Computed values

[PBEsol] Ag2ScBO4 (space group I-4), +1.2% shear strain between [100] and [001]: ε_s = 11.0
[PBEsol] CuPtLa2 (space group Amm2, orthorhombic), -2.4% biaxial strain in the (100) plane (remark: without LO-TO splitting): highest-frequency Γ mode without LO–TO splitting = 144 cm^-1
[r2SCAN0] LiNO3 (space group R32, rhombohedral): V/N = 9.8 Å³ per atom
[PET-OMat-S (machine-learned potential)] GaAu2BS4 (space group I-4, tetragonal): heat of formation = -0.23 eV atom⁻¹
[PBEsol] MoGe (space group Pm-3m, cubic), on the lattice of MoSi: average DOS within approximately ±0.2 eV of the Fermi level = 1.152 states/eV per atom
[PET-OMat-S (machine-learned potential)] Hg2Cd2SeTe3 (space group P3m1, trigonal): heat of formation = -0.31 eV atom⁻¹
[GW (G₀W₀@r2SCAN)] Ir3RbCs2S6 (space group Cm, monoclinic): theoretical band gap = 2.15 eV
[PBEsol+SOC] Ga2Au3Dy (space group P6/mmm, hexagonal): largest local magnetic moment (spin contribution) = 4.395 μ_B, maximum magnitude of the site-projected orbital moment = 2.641 μ_B
[HSE12s] Ni3Ag2Co3 (space group P3m1, trigonal) (remark: doubtful: the cell isn't fully relaxed): theoretical band gap = 0.00 eV
[PBEsol] Hf2N2Se (space group P63/mmc, hexagonal): K_0 = 173 GPa
[OFR2] AgNa3Cl3Br (space group Pm-3m, cubic): V/N = 21.8 Å³ per atom
[LDA] RbScS2O8 (space group P-3m1): c33 = 34.58 GPa, c44 = 16.71 GPa, Voigt-Reuss-Hill Poisson ratio ν_VRH = 0.403, polycrystalline P-wave velocity = 4.089 km s⁻¹, transverse acoustic velocity v_T in polycrystalline form = 1.649 km s⁻¹, Debye temperature Θ_D from the average sound velocity = 226.3 K
[r²SCAN] SnPd2Au2Sb (space group I4mm, tetragonal): heat of formation = -0.25 eV atom⁻¹
[HISS] Ga6N5As (space group P31m, trigonal): theoretical band gap = 2.78 eV
[HSE06] Y2Se2Te (space group P-3m1, trigonal), on the lattice of Y2S2Te: theoretical min. direct gap = 2.232 eV
[HSE06] Pd2Ta (space group Immm, orthorhombic), -0.75% uniaxial strain along [001]: theoretical band gap = 0.00 eV
[HSE06] ZnCa4O5 (space group I4, tetragonal), +5.4% shear strain between [001] and [110]: theoretical band gap = 4.79 eV
[MS0] NaLaSrSSe2 (space group Cmcm, orthorhombic) (remark: doubtful: it includes the strain energy of another functional's geometry): heat of formation = -1.88 eV atom⁻¹
[PET-OMAD-S (machine-learned potential)] LiRhS2 (space group P-3m1): K_0 = 73 GPa
[HSE06] LiO (space group P-62m, hexagonal), at 3 GPa: theoretical band gap = 4.04 eV [experiment: LiO (P63/mmc) at ambient pressure: optical gap 3.0 eV (powder, 295 K, UV/Vis diffuse reflectance)]
[PBEsol] Cr2FeS4 (space group C2/m, monoclinic), at 12 GPa: V/N = 12.0 Å³ per atom [experiment: Cr2FeS4 (Fd-3m) at ambient pressure: volume 17.83 Å³/atom (diffraction)]
[HSE06] CsBaSb (space group P4/nmm): theoretical min. direct gap = 1.581 eV
[HSE06] InTa3 (space group P4/mmm, tetragonal): average DOS within approximately ±0.2 eV of the Fermi level = 0.425 states/eV per atom, average Fermi velocity = 4.366 10⁵ m/s
[PBEsol] ordered AlAs0.5Sb0.5 (space group P3m1, trigonal): theoretical min. direct gap = 0.275 eV